First-principles data

| Crystal | Space group | Theory | Atomic volume [Å³ per atom] | lab value |
|---|---|---|---|---|
| NaY(PO4)F | C2/m | DFT-r2SCAN | 12.0 | - |
| HgCdTeSe | R3m, No. 160 | r2SCANh | 31.9 | - |
| CaBe2N2 | I4/mcm | r2SCAN+rVV10 | 10.4 | volume 10.64 Å³/atom (diffraction) |
| NdIr₃B₂ | P6/mmm, No. 191 | DFT-r2SCAN | 13.7 | - |
| Cu₆Sn₅ | C2/c, No. 15 | r2SCAN+rVV10 | 17.4 | volume 17.78 Å³/atom (diffraction) |
| Ag₂MgSnS₄ | I4̄, No. 82 | r2SCAN+rVV10 | 23.6 | - |
| Rb₂ZnTe₂ | Ibam, No. 72 | DFT-r2SCAN | 39.1 | - |
| CaCo₂Ga₃ | Cmcm, No. 63 | DFT-r2SCAN | 16.4 | - |
| Sr₆ZrO₈ | Fm3̄m, No. 225 | r2SCAN0 | 17.2 | - |
| BiSb3Te6 | Pmc21 | r2SCAN+rVV10 | 34.0 | - |
| Cu₃Te₂ | P2₁/m, No. 11 | DFT-r2SCAN | 19.9 | - |
| Pt₃Cd | Cmmm, No. 65 | DFT-r2SCAN | 16.0 | - |
| Ba₂Cu₂Al | R3̄m, No. 166 | DFT-r2SCAN | 31.2 | - |
| Sc₃ZrO | P4/mmm, No. 123 | DFT-r2SCAN | 18.9 | - |
| PbSn₄Te₅ | R3̄m, No. 166 | r2SCAN+rVV10 | 32.2 | - |
| Ba₂CoO₄ | Pnma, No. 62 | DFT-r2SCAN | 16.8 | volume 16.52 Å³/atom (diffraction) |
| olivine-type Ca₂SiS₄ | - | r2SCAN+rVV10 | 24.4 | - |
| Mg₅CdS₆ | C2/m, No. 12 | DFT-r2SCAN | 18.1 | - |
| TiAl₂ | P6₃/mmc, No. 194 | DFT-r2SCAN | 15.8 | TiAl2 (Cmmm): volume 16.09 Å³/atom (diffraction) |
| InS | Pnnm, No. 58 | DFT-r2SCAN | 25.0 | volume 23.29 Å³/atom (diffraction) |
| Bi₃InS₆ | P2₁/m, No. 11 | r2SCAN+rVV10 | 25.4 | - |
| V₃Mn₃Si₂ | R32, No. 155 | DFT-r2SCAN | 12.0 | - |
| PtGe₂ | Fm3̄m, No. 225 | DFT-r2SCAN | 18.1 | PtGe2 (Pnnm): volume 17.39 Å³/atom (diffraction) |
| NiAl₁₅Ge₁₆O₄₈ | C2, No. 5 | DFT-r2SCAN | 11.7 | - |